Calculated properties

compound & space group & case & method & remark & calculated electronic band gap [eV] & experiment \\
\hline
Pb$_3$Bi(PO$_4$)$_3$ & #9 & - & MS2 & - & 3.91 & - \\
B4C & Cm & on the r2SCAN structure & G₀W₀@HSE06 & - & 4.22 & B4C (rhombohedral, R-3m): band gap = 2.1 eV (298 K, listed as direct) \\
spinel CoCr2O4 & Fd-3m & - & DFT-r2SCAN & - & 1.52 & band gap = 2.5 eV (single crystal, 10 K, optical conductivity onset from reflectivity) \\
gamma-CsPbI$_3$ & #62 & - & HSE06+D3 & - & 2.30 & - \\
monazite-type SrSeO$_4$ & - & - & B3LYP & - & 6.03 & - \\
InCl3 & C2/m & - & r²SCAN0 & - & 6.26 & - \\
2H-MoSe$_2$ & - & r2SCAN+rVV10 optimized structure & B3LYP & it relaxed far from the starting structure & 1.84 & band gap = 1.08 eV (2H, 300 K, photocurrent spectroscopy) \\
tetragonal BiOI & P4/nmm & on the r2SCAN+rVV10 structure & PBE0 & - & 2.98 & band gap = 1.8 eV (PbFCl type, approximate) \\
Ba$_2$V$_4$Te$_3$O$_{18}$ & #15 & at the r2SCAN geometry & HSE06 with spin-orbit coupling & - & 4.18 & - \\
Zn2P2S6 & C2/m & - & DFT-HSE06 & - & 3.19 & band gap = 3.3 eV (optical absorption) \\
RbPb$_2$Br$_5$ & #140 & - & B3LYP & - & 4.23 & optical gap = 3.51 eV (tetragonal layered, powder, optical absorption spectroscopy) \\
1:2 ordered perovskite Ba$_3$MgNb$_2$O$_9$ & - & - & HSE06+D3 & - & 4.40 & - \\
Cd$_{12}$Ge$_{17}$B$_8$O$_{58}$ & #81 & - & r²SCAN+D4 & - & 2.72 & Cd12Ge17B8O58 (phase not stated): band gap = 4.27 eV (powder) \\
Ba2BiInSe5 & Cmc21 & on the r2SCAN+rVV10 structure & QSGW & - & 2.41 & optical gap = 1.4 eV (powder, 298 K, diffuse reflectance) \\
NbS$_2$Cl$_2$ & #12 & r2SCAN+rVV10 optimized structure & DFT-HSE06 & it relaxed far from the starting structure & 2.40 & band gap = 1.89 eV (single crystal, 298 K, indirect, optical absorption) \\
beta-RuP4 & P-1 & on the r2SCAN structure & DFT-HSE06 & - & 1.92 & band gap = 0.64 eV (h, triclinic, powder, 400 to 550 K, thermal gap, twice the resistivity activation energy, resistivity vs temperature) \\